{"compound": "RhPt", "space_group": "R-3m", "system": "under biaxial strain of +1.6% in the (0001) plane", "method": "PBE", "remark": "doubtful", "strain energy per atom [meV atom⁻¹]": 9.726}
{"compound": "IrMoO5", "space_group": "Amm2", "system": "(001) biaxial strain, ε∥ = -2.4%, ε⊥ = 0", "method": "PBE", "calculated band gap Eg [eV]": 0.00}
{"compound": "W2PtNi", "space_group": "Pmmm", "system": "under biaxial strain of +1% in the (001) plane", "method": "PBE", "a-axis length [angstrom]": 2.728, "cell length b [angstrom]": 4.035, "c lattice constant [angstrom]": 5.377, "D_calc [g/cc]": 17.43, "mean distance to the closest neighbouring atom [angstrom]": 2.620, "minimum first-shell coordination distance d_min of Ni [angstrom]": 2.689}
{"compound": "MgCd5S6", "space_group": "P31m", "system": "+3% uniaxial strain along [0001], other dimensions held", "method": "GLLB-SC", "calculated band gap Eg [eV]": 2.75}
{"compound": "InB5N6", "space_group": "P3m1", "method": "PBE", "calculated band gap Eg [eV]": 0.00}
{"compound": "ordered WS0.5Se1.5", "space_group": "P-3m1", "method": "PBE+D3(BJ)", "D_calc [g/cc]": 9.171, "mean distance to the closest neighbouring atom [angstrom]": 2.493, "a-axis length [angstrom]": 3.246, "c lattice constant [angstrom]": 25.26, "W-site bond length averaged over the 6 nearest neighbours [angstrom]": 2.503}
{"compound": "InNi3", "space_group": "Pmmm", "method": "PBEsol", "electronic density of states near the Fermi level (within about 0.2 eV) [states/eV per atom]": 1.061, "average electron speed at the Fermi level [10⁵ m/s]": 2.296, "spin polarization near the Fermi level [%]": -34.63, "largest atomic spin magnetic moment [Bohr magnetons]": 0.310}
{"compound": "CuCoPtNi", "space_group": "Pmmm", "system": "under biaxial strain of -1.5% in the (100) plane", "method": "PBEsol", "electronic DOS g(EF) [states/eV per atom]": 1.297, "average electron speed at the Fermi level [10⁵ m/s]": 2.696, "spin polarization near the Fermi level [%]": -60.59, "largest atomic spin magnetic moment [Bohr magnetons]": 1.689}
{"compound": "L12 AuCu3", "space_group": "Pm-3m", "system": "at 16 GPa", "method": "PBEsol", "V/N [Å^3/atom]": 11.9, "experiment": "AuCu3 (Pm-3m) at ambient pressure: volume 13.08 Å³/atom (diffraction)"}
{"compound": "BiSbSe3", "system": "freestanding sheet, uniaxial strain of +2% parallel to the shortest primitive vector", "method": "PBE", "strain energy per atom [meV atom⁻¹]": 2.171, "σ2D (uniaxial, tensile positive) [N/m]": 1.191}
{"compound": "La2Zr2O7 pyrochlore", "method": "r2SCAN", "CBM effective mass [m₀]": 1.07}
{"compound": "CoAgCu2", "space_group": "R3m", "method": "SevenNet-l3i5 (machine-learned potential)", "shear modulus (VRH average) [GPa]": 41.99, "VRH-averaged elastic modulus E [GPa]": 114.4, "c11 [GPa]": 218.2, "c12 [GPa]": 108.5, "c13 [GPa]": 85.81, "c33 [GPa]": 247.9}
{"compound": "ordered MgS0.6Te0.4", "space_group": "R3m", "method": "r2SCAN", "V/N [Å^3/atom]": 26.8}
{"compound": "hcp Ag", "system": "under biaxial strain of -0.75% in the (0001) plane", "method": "PET-OMat-S (machine-learned potential)", "strain energy per atom [meV atom⁻¹]": 0.747, "direction-averaged in-plane stress σip (positive for tension) [GPa]": -0.829}
{"compound": "MnFeNi6", "space_group": "P4/mmm", "system": "at p = 10 GPa", "method": "LDA", "electronic density of states near the Fermi level (within about 0.4 eV) [states/eV per atom]": 0.942, "spin polarization near the Fermi level [%]": -12.04, "largest atomic spin magnetic moment [Bohr magnetons]": 2.813}
{"compound": "SrZn2Sb2", "space_group": "P-3m1", "system": "uniaxially strained by +3% along [11-20]", "method": "r2SCAN", "mean transverse strain ε_trans [%]": -0.729}
{"compound": "ordered KBr0.5I0.5", "space_group": "P4/mmm", "method": "PBE", "bulk modulus K [GPa]": 14}
{"compound": "AsAl3N4", "space_group": "P-43m", "method": "MACE-MPA-0 (machine-learned potential)", "heat of formation [eV per atom]": -0.72}
{"compound": "InBPSb", "space_group": "R3m", "system": "at p = 1.5 GPa", "method": "PW91", "calculated direct gap Eg,dir [eV]": 0.710}
{"compound": "Pb3ZnS2Se2", "space_group": "Cm", "method": "MACE-MPA-0 (machine-learned potential)", "heat of formation [eV per atom]": -0.49}
{"compound": "InB7N8", "space_group": "Cmm2", "system": "at 2 GPa", "method": "rev-vdW-DF2", "calculated direct gap Eg,dir [eV]": 2.627}
{"compound": "Sc4Y3N7", "space_group": "C2/m", "method": "r2SCAN", "Y-site bond length averaged over the 6 nearest neighbours [angstrom]": 2.391}
{"compound": "Al3BAs4", "space_group": "P-43m", "method": "PBE", "remark": "without LO-TO splitting", "highest optical phonon frequency at Γ [cm^-1]": 511}
{"compound": "ThCoZn4", "space_group": "Cmcm", "method": "r2SCAN", "electronic density of states near the Fermi level (within about 0.4 eV) [states/eV per atom]": 0.667}